Computed values

We ran Stillinger-Weber (force field) on trigonal HgZn3Te4 (mercury zinc telluride) (P3m1) and found that its cell volume per atom is 29.6 Å3/atom. When wurtzite GaN (P63mc) is calculated with GGA-PBE, the cell volume per atom is 11.8 Å3/atom. As measured, it has a volume of 11.52 Å³/atom (diffraction). We ran GGA-PBEsol on trigonal GaAl5As6 (gallium aluminum arsenide) (P3m1) (on the lattice of GaAl5P6) and found that its average nearest-neighbour interatomic distance is 2.366 Å and its ⟨dNN⟩ (As site, 4-fold coordination) is 2.367 Å. We ran Stillinger-Weber (force field) on rhombohedral Hg2SeTe (R3m) (remark: without LO-TO splitting) and found that its maximum zone-center phonon frequency (no LO-TO splitting) is 206 cm⁻¹. We ran GGA-PBEsol on LuCuO2 (R-3m) (at 1.5 GPa) and found that its average electron effective mass is 0.64 m_e. When NaMnBi (P4/nmm) (+0.75% biaxial strain in the (110) plane) is calculated with DFT-LDA, the net magnetization is 0.00 Bohr magnetons per atom. When orthorhombic K5RbS6 (potassium rubidium sulfide) (Amm2) is calculated with GGA-PBE, the mass per unit volume is 2.034 g/cm³, the average nearest-neighbour interatomic distance is 2.685 Å, the lattice parameter a is 5.991 Å, the b lattice parameter is 14.98 Å, the unit cell dimension c is 8.609 Å and the ⟨dNN⟩ (Rb site, 2-fold coordination) is 3.339 Å. When rhombohedral BiAlO3 (R3c) is calculated with HSE06@PBE, the computed energy band gap is 4.20 eV.